First-principles data

1. Mo1 Se8 W3 (P$\bar{6}$m2, No. 187): rVV10 wavenumber of the lowest-lying optical phonon at the Brillouin zone centre (negative if imaginary) 14.62 cm-1
2. Si5GeSn4 (R3m), at 1 GPa: r2SCAN meta-GGA wavenumber of the lowest-lying optical phonon at the Brillouin zone centre (negative if imaginary) 40.48 cm-1
3. Ag1 Ge2 Li1 Sr1 (I$\bar{4}$m2, No. 119): HSE06 hybrid DFT wavenumber of the lowest-lying optical phonon at the Brillouin zone centre (negative if imaginary) 81.80 cm-1
4. ilmenite-type ZnGeO3 (R-3), +3% biaxial strain in the (11-20) plane, other dimensions held: r2SCAN meta-GGA wavenumber of the lowest-lying optical phonon at the Brillouin zone centre (negative if imaginary) 103.7 cm-1, average ε$_∞$ 4.124, orientationally averaged refractive index in the long-wavelength limit 2.031
5. As1 N2 P1 Ti4 (P$\bar{6}$m2, No. 187): MACE-MPA-0 (machine-learned potential) wavenumber of the lowest-lying optical phonon at the Brillouin zone centre (negative if imaginary) 137.4 cm-1
6. Co1 Mn1 Sn1 Ti1 (F$\bar{4}$3m, No. 216), (001)-plane biaxial strain: +1.5%: HSE06 hybrid DFT wavenumber of the lowest-lying optical phonon at the Brillouin zone centre (negative if imaginary) 221.4 cm-1
7. Al1 Sb1 (P6$_3$/mmc, No. 194): HSE06 hybrid DFT wavenumber of the lowest-lying optical phonon at the Brillouin zone centre (negative if imaginary) 109.0 cm-1
8. α-TeO$_2$ (P4$_1$2$_1$2, No. 92), (110)-plane biaxial strain: -3%: r2SCAN+D3(BJ) wavenumber of the lowest-lying optical phonon at the Brillouin zone centre (negative if imaginary) 61.04 cm-1, average ε$_∞$ 5.434, orientationally averaged refractive index in the long-wavelength limit 2.331 [expt.: unstrained TeO2 (alpha, tetragonal paratellurite, P41212): electronic permittivity 5.38 (single crystal, along c, 300 K, FT-IR reflectance); unstrained TeO2 (paratellurite, P41212): refractive index 2.41 (single crystal)]
9. Be1 Pb1 Sb2 (I$\bar{4}$2d, No. 122), (100)-plane biaxial strain: +1%: PET-OMAD-S (machine-learned potential) wavenumber of the lowest-lying optical phonon at the Brillouin zone centre (negative if imaginary) 43.84 cm-1
10. F1 I1 O2 (Cc, No. 9), (010)-plane biaxial strain: +3%: r2SCAN+D3(BJ) (remark: doubtful: it relaxed to a cell whose proportions differ from the given one's by over 8%) wavenumber of the lowest-lying optical phonon at the Brillouin zone centre (negative if imaginary) 87.80 cm-1
11. Cd1 Se1 Te3 Zn3 (R3m, No. 160), at 4 GPa: GGA-PBEsol wavenumber of the lowest-lying optical phonon at the Brillouin zone centre (negative if imaginary) 25.23 cm-1
12. Al1 Ga1 N1 P1 (P3m1, No. 156), uniaxial strain ∥ [11$\bar{2}$0]: -0.75%: r2SCAN meta-GGA wavenumber of the lowest-lying optical phonon at the Brillouin zone centre (negative if imaginary) 73.24 cm-1
13. Hg1 Te4 Zn3 (R3m, No. 160): MACE-MPA-0+D3(BJ) (machine-learned potential) wavenumber of the lowest-lying optical phonon at the Brillouin zone centre (negative if imaginary) 22.19 cm-1
14. Ga2 In5 N7 (I$\bar{4}$m2, No. 119): r2SCAN meta-GGA wavenumber of the lowest-lying optical phonon at the Brillouin zone centre (negative if imaginary) 63.78 cm-1
15. Y3GaSe2 (Immm), -1% biaxial strain in the (001) plane: PET-OMAD-S (machine-learned potential) wavenumber of the lowest-lying optical phonon at the Brillouin zone centre (negative if imaginary) 84.49 cm-1
16. CaBi2SnO6 (R3), +1% uniaxial strain along [11-20]: GGA-PBEsol wavenumber of the lowest-lying optical phonon at the Brillouin zone centre (negative if imaginary) 71.63 cm-1, average ε$_∞$ 5.651, orientationally averaged refractive index in the long-wavelength limit 2.377
17. Br4 O4 Sc3 V1 (Fmm2, No. 42), at 1.5 GPa: rVV10 wavenumber of the lowest-lying optical phonon at the Brillouin zone centre (negative if imaginary) 57.48 cm-1
18. Ba1 Ir1 O6 Pd1 (P312, No. 149), (0001)-plane biaxial strain: -2.4%: r2SCAN meta-GGA wavenumber of the lowest-lying optical phonon at the Brillouin zone centre (negative if imaginary) 86.58 cm-1
19. N1 Y2 (R$\bar{3}$m, No. 166), at the lattice parameters of In$_2$N: r2SCAN meta-GGA wavenumber of the lowest-lying optical phonon at the Brillouin zone centre (negative if imaginary) 44.41 cm-1
20. alpha-SnSe, uniaxial strain ∥ [100]: +0.8%: DFT-LDA wavenumber of the lowest-lying optical phonon at the Brillouin zone centre (negative if imaginary) 29.31 cm-1
21. zinc-blende BeS (F$\bar{4}$3m, No. 216), (110)-plane biaxial strain: +1%: GGA-PBEsol wavenumber of the lowest-lying optical phonon at the Brillouin zone centre (negative if imaginary) 560.1 cm-1
22. Cu2 S2 Si1 Te2 Zn1 (C2, No. 5): HSE06 hybrid DFT wavenumber of the lowest-lying optical phonon at the Brillouin zone centre (negative if imaginary) 66.50 cm-1
23. Ir1 Nb1 (Cmmm, No. 65): HSE06 hybrid DFT wavenumber of the lowest-lying optical phonon at the Brillouin zone centre (negative if imaginary) 98.50 cm-1
24. Ge2 Nb1 Rh3 (P4/mmm, No. 123): HSE06 hybrid DFT wavenumber of the lowest-lying optical phonon at the Brillouin zone centre (negative if imaginary) 72.05 cm-1
25. gamma-TiCu (P4/nmm, No. 129), (110)-plane biaxial strain: -3%: EAM (force field) wavenumber of the lowest-lying optical phonon at the Brillouin zone centre (negative if imaginary) 158.0 cm-1
26. Sb1 Sc1 Se3 (P2$_1$/m, No. 11), uniaxial strain ∥ [100]: +1%: PET-OMAD-S+D3(BJ) (machine-learned potential) wavenumber of the lowest-lying optical phonon at the Brillouin zone centre (negative if imaginary) 52.60 cm-1
27. Bi1 Li1 Zr1 (P4/nmm, No. 129), at the lattice parameters of ScZrBi: r2SCAN meta-GGA wavenumber of the lowest-lying optical phonon at the Brillouin zone centre (negative if imaginary) -47.05 cm-1
28. Pb2 Ru1 (I4/mcm, No. 140), at 4.5 GPa: r2SCAN meta-GGA wavenumber of the lowest-lying optical phonon at the Brillouin zone centre (negative if imaginary) 55.71 cm-1
29. beta-MoB (Cmcm): rev-vdW-DF2 wavenumber of the lowest-lying optical phonon at the Brillouin zone centre (negative if imaginary) 190.8 cm-1
30. Cl1 H2 Lu1 S2 (P2$_1$/m, No. 11): r2SCAN meta-GGA wavenumber of the lowest-lying optical phonon at the Brillouin zone centre (negative if imaginary) 66.74 cm-1
31. antiperovskite Ti$_3$InN, (001) biaxial strain, ε$_∥$ = +2%, ε$_⊥$ = 0: PET-OMat-S (machine-learned potential) wavenumber of the lowest-lying optical phonon at the Brillouin zone centre (negative if imaginary) 154.8 cm-1
32. Se3 Sr1 (P$\bar{4}$2$_1$m, No. 113): PET-OMat-S (machine-learned potential) wavenumber of the lowest-lying optical phonon at the Brillouin zone centre (negative if imaginary) 45.35 cm-1